Fe$_{2}$Co$_{5}$Ni$_{5}$ (C2/m)
functional: DFT-PBEsol
volume: 10.5 Å³ per atom

Pb$_{2}$Te$_{2}$Se (Cmcm)
functional: SG4
volume: 30.5 Å³ per atom

ZrMoSi$_{4}$C$_{6}$ (Pmm2)
functional: DFT-PBEsol
volume: 11.6 Å³ per atom

Pt$_{2}$PbGa$_{2}$ (P6$_{3}$/mmc)
functional: vdW-DF3-opt1
volume: 19.4 Å³ per atom

K$_{5}$AgO$_{2}$Te (P4/mmm)
functional: PET-MAD-S 1.6 (machine-learned potential)
volume: 29.6 Å³ per atom

Hf2ScN (P63/mmc), +1.5% biaxial strain in the (10-10) plane
functional: PET-MAD-S 1.6 (machine-learned potential)
volume: 18.2 Å³ per atom

iodine (I) (I4/mmm), external pressure of 4 GPa
functional: rev-vdW-DF2
volume: 32.7 Å³ per atom
observed: I (Cmce) at ambient pressure: volume = 42.63 Å³/atom (diffraction)

LiCoC$_{4}$O$_{4}$ (P$\bar{4}$3m), external pressure of 8 GPa
functional: DFT (LDA)
volume: 14.6 Å³ per atom

C$_{12}$H$_{24}$N$_{2}$S$_{2}$ (P$\bar{1}$), external pressure of 1.5 GPa
functional: PET-OMat-S+D3(BJ) (machine-learned potential)
volume: 8.0 Å³ per atom

InGaSTe (Ima2), at 4.5 GPa
functional: PET-OMat-S (machine-learned potential)
volume: 24.3 Å³ per atom

Y$_{4}$O$_{3}$ (I4/mmm)
functional: DFT-PBEsol
volume: 15.8 Å³ per atom

Y$_{4}$CdAuZn$_{2}$ (Pmm2), (100) in-plane biaxial strain of +2.25%
functional: DFT-PBEsol
volume: 23.1 Å³ per atom

C$_{5}$H$_{4}$F$_{2}$OS$_{2}$ (C2/c)
functional: r2SCAN+D3(BJ)
volume: 12.8 Å³ per atom

MgCdSi2As4 (Ama2)
functional: PET-MAD-S 1.6 (machine-learned potential)
volume: 24.2 Å³ per atom

scandium digermanide (ScGe$_{2}$) (Cmcm), (001) in-plane biaxial strain of -1.6%
functional: DFT-HSE06
volume: 17.8 Å³ per atom

RuCu$_{3}$Al$_{5}$ (I$\bar{4}$m2), uniaxial strain ε = -1.2% along [100]
functional: DFT-PBEsol
volume: 15.3 Å³ per atom

Mo5Ru3Ni2 (Cm), at 2.5 GPa
functional: DFT-HSE06
volume: 13.7 Å³ per atom

Mn2AlZn (P4/mmm)
functional: LAK
volume: 15.2 Å³ per atom

Cu7Ag2 (P-31m)
functional: MACE-MPA-0 (machine-learned potential)
volume: 13.5 Å³ per atom

NiAgAl$_{2}$ (Imm2)
functional: DFT (LDA)
volume: 13.7 Å³ per atom

Na$_{3}$TeF (Pm$\bar{3}$m), (001) in-plane biaxial strain of +0.5%
functional: PBEsol+D3(BJ)
volume: 19.2 Å³ per atom

CdSiCl6 (R-3)
functional: DFT-PBEsol
volume: 21.7 Å³ per atom

CrFeH (Pmma), (100) in-plane biaxial strain of +0.75%
functional: optB88-vdW
volume: 8.0 Å³ per atom

BaSrHg$_{2}$P$_{2}$ (P$\bar{3}$m1)
functional: MACE-MPA-0 (machine-learned potential)
volume: 28.4 Å³ per atom

Y2Si2O7 (Fd-3m)
functional: DFT-PBEsol
volume: 10.1 Å³ per atom
observed: Y2Si2O7 (C2/m): volume = 12.91 Å³/atom (100 K, diffraction)

Mn$_{2}$FeAl (Fm$\bar{3}$m)
functional: PET-OMat-S (machine-learned potential)
remark: not the ground state
volume: 12.2 Å³ per atom

K$_{2}$Ag$_{2}$TiS$_{4}$ (P1)
functional: MACE-MPA-0 (machine-learned potential)
volume: 27.0 Å³ per atom

CsCl-type CoGa, (111) in-plane biaxial strain of -0.75%
functional: DFT-HSE06
volume: 11.3 Å³ per atom
observed: unstrained CoGa (Pm-3m): volume = 11.92 Å³/atom (diffraction)

MgAg$_{2}$TeSe$_{4}$ (Imma), Imma ordering, 46% unlike pairs
functional: PET-OMAD-S (machine-learned potential)
volume: 21.6 Å³ per atom

TaMo5W3 (Imm2)
functional: DFT-PBEsol
volume: 15.6 Å³ per atom

Ti$_{3}$Co$_{2}$PtSi$_{3}$ (Cm), uniaxial strain ε = +3% along [001]
functional: CHGNet 0.3.0 (machine-learned potential)
volume: 15.2 Å³ per atom

Y$_{2}$ScAlN$_{4}$ (I$\bar{4}$m2)
functional: DFT-r2SCAN
volume: 12.5 Å³ per atom